Q: What does r2SCAN meta-GGA give for RuPt6Ni (No. 123) (remark: doubtful)?
A: The volume is 14.7 Å³/atom.

Experimentally, unstrained Au3Mg (Cmcm) has a volume of 16.92 Å³/atom (diffraction).
Task: estimate the DFT (PBEsol) result for Au3Mg (No. 139) (under uniaxial strain of -1% in the [001] direction).
Answer: volume 17.1 Å³/atom

Q: What does DFT (PBEsol) give for In2Ga2AsSb3 (No. 156)?
A: The volume is 30.1 Å³/atom.

Q: What does DFT-LDA give for InGa3Al3P7 (No. 160)?
A: The volume is 20.5 Å³/atom.

Task: estimate the r²SCAN+rVV10 result for SnTe2 (R-3m).
Answer: volume 31.4 Å³/atom

Task: estimate the PET-OMat-S (machine-learned potential) result for zincblende cobalt mononitride.
Answer: volume 9.6 Å³/atom

Q: What does DFT (PBEsol) give for PtAg3 (P63/mmc) (started as Cmcm)?
A: The volume is 17.7 Å³/atom.

Q: What does SevenNet-l3i5 (machine-learned potential) give for Zn2SnHfO6 (No. 146)?
A: The volume is 11.8 Å³/atom.

Q: What does MACE-MPA-0 (machine-learned potential) give for CrPt2In (P4/mmm)?
A: The volume is 16.4 Å³/atom.

Task: estimate the rev-vdW-DF2 result for IrBi2 (No. 12).
Answer: volume 26.8 Å³/atom

In the lab, unstrained SrGeP2O8 (C2/c) shows a volume of 12.17 Å³/atom (293 K, diffraction).
Task: estimate the DFT (PBEsol) result for yavapaiite-type SrGeP2O8 (No. 12) (biaxially strained by -1.2% in the (001) plane).
Answer: volume 12.0 Å³/atom

Task: estimate the PET-OMAD-S (machine-learned potential) result for Ta2Au3 (No. 139) (under uniaxial strain of +1% in the [100] direction).
Answer: volume 17.0 Å³/atom

Task: estimate the MACE-MPA-0 (machine-learned potential) result for SrPdAuAsSb (No. 129).
Answer: volume 23.5 Å³/atom

When C18H16Cl2N4O2S2 (P-1) is measured, the volume is 11.07 Å³/atom (300 K, diffraction).
Task: estimate the HSE06+D3 result for C18H16Cl2N4O2S2 (No. 2).
Answer: volume 11.0 Å³/atom

Task: estimate the rSCAN result for HfPdNiAl (No. 186).
Answer: volume 15.5 Å³/atom

Q: What does r2SCAN meta-GGA give for HgMn2Zn2STe4 (P1)?
A: The volume is 28.9 Å³/atom.